PET-MAD-S 1.6 (machine-learned potential) predicts that Pb3S2Se in Immm has a formation enthalpy of -0.70 eV atom⁻¹.
LDA predicts that SiO2 in P21/c (-0.8% biaxial strain in the (001) plane) has a computed band-gap energy of 5.54 eV. In the lab, unstrained SiO2 (phase not stated) shows a band gap of 9.0 eV (indirect).
r²SCAN gives infinite-layer SrCuO2 in P4/mmm (+6.75% shear strain between [110] and [001]) (remark: without LO-TO splitting) a top zone-centre optical mode of 514 cm⁻¹. When unstrained SrCuO2 (Cmcm) is measured, the highest zone-centre phonon is 580 cm⁻¹ (single crystal, polarized far-infrared reflectivity fit).
r²SCAN gives Mg2Cd2STe3 in Cm (-2.4% biaxial strain in the (001) plane) an a-axis length of 14.50 angstrom, a cell parameter along the b axis of 4.359 angstrom, a unit-cell parameter c of 7.916 angstrom, a theoretical density of 4.621 g/cc, an average nearest-neighbor distance ⟨d_NN⟩ of 2.644 angstrom and a shortest S nearest-neighbour distance of 2.516 angstrom.
WC gives Ba2LaAu in P4/mmm a density of states within about 0.2 eV of the Fermi energy of 1.495 states/eV per atom and an average Fermi velocity of 2.814 10⁵ m/s.
r²SCAN predicts that Pt3Zn in P-6m2 has an ab-plane electron-phonon resistivity at 300 K of 8.425 μΩ cm, a ρ_ph(300 K) along c of 13.53 μΩ cm, a λ_ep of 0.401 and an electronic mean free path ℓ at 300 K of 8.674 nm.
HISS predicts that NaLi3B2F10 in C2/m (+1% biaxial strain in the (001) plane, other dimensions held) has a lowest zone-center optical phonon frequency (negative if imaginary) of -86.57 cm⁻¹.
HSE12s gives MgYAu2Hg2 in P-3m1 (on the lattice of MgYAu2Zn2) a lowest zone-center optical phonon frequency (negative if imaginary) of 37.92 cm⁻¹.
HSE06+D3(BJ) predicts that Lu5N4 in R-3m has a formation enthalpy of -1.82 eV atom⁻¹.
MACE-MPA-0 (machine-learned potential) gives Ti2Pt2Ni2InAl in P-4m2 (remark: without LO-TO splitting) a top zone-centre optical mode of 316 cm⁻¹.
PET-MAD-S 1.6 (machine-learned potential) predicts that Al5N2As3 in R3m has a formation enthalpy of -0.56 eV atom⁻¹.
HSE06 gives YZrSnC in P-6m2 (on the lattice of ScZrSnC) a computed band-gap energy of 0.00 eV.
DD-r²SCANH predicts that Ti2Ge3C5 in P3m1 has a computed band-gap energy of 1.63 eV.
GGA-PBEsol gives ordered Cd0.8Hg0.2S in I-4m2 (remark: without LO-TO splitting) a top zone-centre optical mode of 286 cm⁻¹.
r²SCAN predicts that Ba2SnO4 in P21/m has a highest Γ-point phonon frequency of the simulation cell of 673.2 cm⁻¹.
r²SCAN gives Ba2Sr3Pd in C2/m an a-axis length of 7.531 angstrom, a cell parameter along the b axis of 22.54 angstrom, a unit-cell parameter c of 4.508 angstrom, a theoretical density of 3.488 g/cc, an average nearest-neighbor distance ⟨d_NN⟩ of 3.492 angstrom and a Pd–neighbour distance averaged over the 6 closest atoms of 3.038 angstrom.
r²SCAN predicts that Pb2Sn4TeSe5 in C2 (remark: doubtful: the cells may differ in a second way, such as a distortion that only some of them made, so their differences needn't come from the stated change) has a theoretical density of 6.669 g/cc, an average nearest-neighbor distance ⟨d_NN⟩ of 2.907 angstrom, a Te–neighbour distance averaged over the 6 closest atoms of 3.177 angstrom and a Se–neighbour distance averaged over the 6 closest atoms of 3.074 angstrom.
GGA-PBEsol predicts that Al3NP2 in Imm2 has a volume per atom of 16.4 A^3/atom.
GGA-PBEsol predicts that Rh8PdPt in P4/m has a computed band-gap energy of 0.00 eV.
PET-OMat-S (machine-learned potential) predicts that Ca2AgAuCu2Si4 in C222 has a modulus of rigidity (Hill average) of 42.85 GPa, a VRH-averaged elastic modulus E of 110.3 GPa, a highest Γ-point phonon frequency of the simulation cell of 432.5 cm⁻¹, a formation energy referenced to the I-4m2 phases of CaAgCuSi2 and CaAuCuSi2 of 0.599 meV/atom, a Hill-averaged Poisson ratio of 0.287 and an isotropic aggregate V_P of 4.965 km s⁻¹.
PET-MAD-S 1.6 (machine-learned potential) gives PbO2 in I41/amd (-1.5% biaxial strain in the (100) plane) a volume per atom of 15.8 A^3/atom. In experiments on unstrained PbO2 (P42/mnm), the volume is 13.88 Å³/atom (diffraction).
PET-OMAD-S (machine-learned potential) gives VIr2Rh in P4/mmm a modulus of rigidity (Hill average) of 197.5 GPa, a VRH-averaged elastic modulus E of 485.9 GPa, an elastic constant C11 of 500.3 GPa, an elastic constant C12 of 202.6 GPa, an elastic constant C13 of 203.0 GPa and an elastic constant C33 of 483.8 GPa.
HSE06 predicts that NiZnTe in F-43m has a formation enthalpy of -0.31 eV atom⁻¹.
optB88-vdW+SOC gives γ′-Ni4N (+2.4% biaxial strain in the (001) plane) a density of states within about 0.2 eV of the Fermi energy of 1.661 states/eV per atom, a max. atomic spin moment m_s of 0.630 μB and a maximum absolute site-resolved orbital moment m_orb of 0.104 μB.